Computed values

Task: estimate the DFT-PBE result for NaBiTi2O6 (C2/m) (-1% biaxial strain in the (100) plane).
Answer: strain energy per atom 1.601 meV per atom and average in-plane normal stress (+ tensile, − compressive) -1.448 GPa

Q: What does DFT-PBE give for GaScN2 (Cm) (remark: doubtful)?
A: The direction-averaged hole mass m$_{h}$ (harmonic mean) is 1.577 m0.

Q: What does DFT-PBE give for GaInNSb (P222$_{1}$, orthorhombic) (remark: without LO-TO splitting)?
A: The highest-frequency Γ mode without LO–TO splitting is 458 cm^-1.

Task: estimate the LAK result for β-Ge$_{3}$N$_{4}$ (P6$_{3}$/m, hexagonal) (+1% biaxial strain parallel to (0001), zero out-of-plane strain).
Answer: calculated minimum direct band gap 2.302 eV

Task: estimate the DFT-PBE result for ZnMgO2 (P4/nmm) (remark: doubtful).
Answer: ε$_{∞}$ (isotropic average) 3.219 and orientationally averaged refractive index in the long-wavelength limit 1.794

Task: estimate the PET-OMat-S (machine-learned potential) result for Al$_{4}$In$_{2}$NP$_{5}$ (Cm, monoclinic).
Answer: VRH shear modulus G 36.06 GPa, Young's modulus (Voigt–Reuss–Hill average) 93.61 GPa, ν$_{VRH}$ 0.298, Vickers hardness H$_{V}$ from an empirical formula 5.445 GPa, aggregate compressional wave velocity V$_{P}$ 6.073 km/s and transverse elastic wave velocity in the polycrystal 3.258 km/s

Q: What does DFT-PBE give for WZrLi$_{2}$O$_{6}$ (R3, rhombohedral) ((0001) biaxial strain, ε = -4.5%)?
A: The cell length a is 4.988 angstrom, the lattice constant c is 14.46 angstrom, the ρ is 6.156 g cm⁻³, the average nearest-neighbour interatomic distance is 1.916 angstrom, the minimum distance from Li to its nearest neighbors is 1.927 angstrom and the d$_{max}$ from Li to its first coordination shell is 2.253 angstrom.

Task: estimate the revPBE result for α-MnS (Fm-3m) (at 12 GPa) (remark: not the ground state).
Answer: V/N 14.7 Å³ per atom
Experimentally, MnS (Fm-3m) at ambient pressure has a volume of 17.82 Å³/atom (diffraction).